Formula, Symmetry, Functional, Remark, ΔE_f [eV per atom], measured
Ag5HgSn2, Pm, r2SCAN+SOC, doubtful: it includes the strain energy of another functional's geometry, 0.05, -
Ge₄TiV, F222, MACE-MPA-0 (machine-learned potential), -, -0.30, -
F₃KRb₂, C2/c, DFT (PBEsol), -, -2.68, -
PdNiSi2, P21/m, DFT-LDA, doubtful: it includes the strain energy of another functional's geometry, -0.58, -
cubic caesium lead iodide, -, rSCAN, doubtful: it includes the strain energy of another functional's geometry, -1.29, "CsPbI3 (Pnma): formation enthalpy = -538.9 kJ/mol, or -1.117 eV/atom (solution calorimetry in DMSO)"
Al₂N₅Ti₃, C2/m, TPSS, doubtful: it includes the strain energy of another functional's geometry, -1.52, -
CN₇Nb₈, P-3m1, SevenNet-0 (machine-learned potential), -, -0.95, -
ordered Al₀.₇₅Ga₀.₂₅Te₀.₃₇₅Se₀.₆₂₅, Pm, r2SCAN+D3(BJ), -, -0.62, -
ordered In₀.₅Ga₀.₂₅Al₀.₂₅Sb, P3m1, r2SCAN meta-GGA, doubtful: it includes the strain energy of another functional's geometry, -0.21, -
WMoSe4, Pmmn, MACE-MPA-0+D3(BJ) (machine-learned potential), -, -0.65, -
ordered PbS₀.₅Te₀.₅, Cm, DFT (PBEsol), -, -0.44, -
niobium monophosphide, I4₁md, DFT (PBEsol), -, -1.11, -